| compound | symmetry | case | theory | remark | ΔE<sub>f</sub> [eV/atom] | experiment |
|---|---|---|---|---|---|---|
| hexagonal SrMnS<sub>3</sub> | P6<sub>3</sub>mc | - | PBE | - | -1.10 | - |
| Cs2AgV3F12 | R-3m | - | PBE+U | - | -3.03 | - |
| cubic LiRhAl<sub>2</sub> | Fm-3m | - | PET-OMAD-S (machine-learned potential) | - | -0.70 | - |
| trigonal PbHg<sub>2</sub>SnO<sub>5</sub> | P3m1 | - | PBE+D3(BJ) | - | -0.73 | - |
| tetragonal ordered GeSe<sub>0.5</sub>Te<sub>0.5</sub> | P4/mmm | - | MACE-MPA-0 (machine-learned potential) | - | -0.13 | - |
| SnGeTe2 | Pmc21 | - | rev-vdW-DF2 | - | -0.16 | - |
| RuPdGe2 | Pmn21 | - | PBE | - | -0.30 | - |
| YCoO3 | R3c | - | PBE | - | -2.26 | - |
| trigonal HgZnOSe | P3m1 | - | vdW-DF-cx | doubtful: it includes the strain energy of another functional's geometry | -0.50 | - |
| orthorhombic PbAu<sub>2</sub>ZrSe<sub>4</sub> | Imm2 | - | PW91 | doubtful: it includes the strain energy of another functional's geometry | -0.41 | - |
| tetragonal ZrAuPb<sub>2</sub> | P4/nmm | - | PET-MAD-S 1.6 (machine-learned potential) | - | -0.19 | - |
| Ba2FeSnO6 | P4/mmm, no. 123 | - | r2SCAN | doubtful: it includes the strain energy of another functional's geometry | -2.32 | - |
| orthorhombic NbOTe | Cmmm | - | PBEsol | doubtful: it includes the strain energy of another functional's geometry | -1.26 | - |
| tetragonal Cs<sub>2</sub>PbHgBr<sub>6</sub> | P4/mmm | - | PET-OMat-S (machine-learned potential) | - | -1.28 | - |
| rhombohedral Zr<sub>2</sub>Si<sub>3</sub>CGe<sub>4</sub> | R3m | - | r2SCAN | doubtful: it includes the strain energy of another functional's geometry | 0.26 | - |
| NiMn | R-3m | - | PET-OMat-S (machine-learned potential) | - | 0.06 | - |
| tetragonal Ba<sub>2</sub>ScTaO<sub>6</sub> | P4/mmm | - | SevenNet-0 (machine-learned potential) | - | -3.18 | - |
| hexagonal Zr<sub>3</sub>As | P6<sub>3</sub>/mmc | - | LDA | doubtful: it includes the strain energy of another functional's geometry | -0.47 | - |
| orthorhombic ordered Hf<sub>0.5</sub>Zr<sub>0.5</sub>O<sub>2</sub> | Pmmn | - | PBE | doubtful: it includes the strain energy of another functional's geometry | -3.38 | - |
| PtNi | R-3m | - | PET-OMat-S (machine-learned potential) | - | -0.07 | PtNi (P4/mmm): formation enthalpy = -19 kJ/mol, or -0.096 eV/atom (298 K, calorimetry) |
| rhombohedral NaH<sub>6</sub>SeO<sub>6</sub>F | R3 | - | SevenNet-0 (machine-learned potential) | - | -1.13 | - |
| monoclinic ScLuAl<sub>2</sub>Se<sub>6</sub> | P2<sub>1</sub>/c | - | PBEsol | - | -1.14 | - |
| Mg2CdZnS4 | I-42m | - | PBEsol | doubtful: it includes the strain energy of another functional's geometry | -1.07 | - |
| cubic Pt<sub>3</sub>In<sub>7</sub> | Im-3m | - | PET-OMAD-S (machine-learned potential) | - | -0.44 | - |
| rhombohedral ordered Mg<sub>0.5</sub>Cd<sub>0.5</sub>SnO<sub>3</sub> | R3 | - | SevenNet-l3i5+D3(BJ) (machine-learned potential) | - | -1.84 | - |
| Mg<sub>2</sub>SnBr<sub>6</sub> | - | isolated sheet | PBE | - | -1.35 | - |
| hexagonal ordered In<sub>0.5</sub>Ga<sub>0.5</sub>S | P-6m2 | - | PBE+D3(BJ) | - | -0.65 | - |
| rhombohedral PbHgSSe | R3m | - | PET-MAD-S 1.6 (machine-learned potential) | doubtful: it includes the strain energy of another functional's geometry | -0.32 | - |
| rocksalt NbC | Fm-3m | - | MS2 | - | -0.60 | formation enthalpy = -33.6 kcal/mol (NaCl type, 298 K) |
| hexagonal Cr<sub>4</sub>ZnGeC<sub>2</sub> | P-6m2 | - | PBE | doubtful: it includes the strain energy of another functional's geometry | -0.07 | - |
| tetragonal Fe<sub>3</sub>Co<sub>2</sub>Ni<sub>7</sub> | P-4m2 | - | SevenNet-0 (machine-learned potential) | - | -0.02 | - |
| trigonal PtSi<sub>5</sub>C<sub>5</sub>Sn | P3m1 | - | PBE | doubtful: it includes the strain energy of another functional's geometry | 0.08 | - |